Calculated properties

| crystal | space group | case | measured | method | remark | result |
|---|---|---|---|---|---|---|
| molybdenum tungsten sulfide (Mo3WS12) | P4 | - | - | r2SCAN+D3(BJ) | - | formation enthalpy -0.50 eV per atom |
| rock-salt NaI | - | (110) surface plane, film thickness 4.5 Å | bulk NaI (Fm-3m): band gap 5.96 eV (from Wannier series limit, n=1 and 2 lines, optical exciton series) | HSE06 | - | theoretical energy band gap 4.43 eV |
| Mg4AgAu3 intermetallic | Im-3m | - | - | EAM (force field) | - | volume 19.2 A^3/atom |
| 3C-GaP | - | (110) surface plane, film thickness 21.1 Å | GaP (F-43m): band gap 2.24 eV (p-type) | HSE06@PBE | - | theoretical energy band gap 1.71 eV |
| InGaSb2 | P3m1 | - | - | PBE | - | single-crystal elastic constant C44 18.29 GPa; Voigt-Reuss-Hill Poisson ratio ν_VRH 0.267; estimated Vickers hardness (empirical correlation) 3.292 GPa; longitudinal sound speed in the polycrystalline material 3.581 km s⁻¹; isotropic aggregate VS 2.020 km s⁻¹; elastic-constant Debye temperature TD 208.0 K |
| strontium silver arsenide (SrAg2As2) | P4/nmm | (100) surface plane, film thickness 4.4 Å | - | PBEsol | - | vacuum work function 4.07 eV |
| CdS | P63/mmc | (11-20) surface, 7.6 Å film | CdS (P63mc): electron affinity 4.8 eV (single crystal, photoemission) | PBE | - | CBM depth below vacuum 4.68 eV |
| Ga3AlP3Sb | Pmm2 | - | - | r2SCAN | - | hole eff. mass (directional harmonic avg.) 0.221 m0 |
| body-centered cubic Nb | - | - | - | LDA | doubtful | DOS within ~0.4 eV of EF 1.306 states/eV per atom |
| indium gallium sulfide (InGaS2) | Pmn21 | (100) surface plane, film thickness 9.4 Å | - | r2SCAN | - | CBM depth below vacuum 4.06 eV |
| cubic LaOF | F-43m | (110) surface plane, film thickness 8.2 Å | - | LDA | - | theoretical direct band gap 4.109 eV |
| lead telluride (PbTe) | P63/mmc | (010) surface plane, film thickness 3.9 Å | - | r2SCAN | - | E_surf 0.44 J/m2 |
| CdI2-type HfSe2 | - | point defect Cl(Se), substitution level 1/18 | - | rev-vdW-DF2 | doubtful: it includes the strain energy of another functional's geometry | substitutional energy -0.71 eV |
| rock-salt CsCl | - | (110) surface plane, film thickness 17.5 Å | CsCl (Pm-3m): ionisation energy 7.71 eV (photoelectric threshold) | WC | - | IP 5.23 eV |
| rhodium platinum oxide (RhPtO4) | Cmmm | (010) surface plane, film thickness 6.4 Å | - | PBEsol | - | E_surf 1.13 J/m2 |
| PbSiC2 | P3m1 | (11-20) surface, 5.1 Å film | - | PBE | doubtful | vacuum work function 4.75 eV |